First-principles data

compound, space group, case, functional, remark, result, observed
AlAsB2P2(11-20), "P3m1, #156", 8.7 Å slab, HSE06@PBE, -, calculated minimum direct energy gap 1.554 eV, -
Se3TeW2, "C2/m, #12", -, LAK, doubtful: it includes the strain energy of another functional's geometry, E_f -0.33 eV per atom, -
Mo2Nb2S5Se3, "P3m1, #156", -, r2SCAN+rVV10, doubtful, density of states within about 0.4 eV of the Fermi energy 0.359 states/eV per atom, -
KHF2, I4/mcm, -, PBE+D3, -, volume 13.9 A^3/atom, volume = 13.68 Å³/atom (diffraction)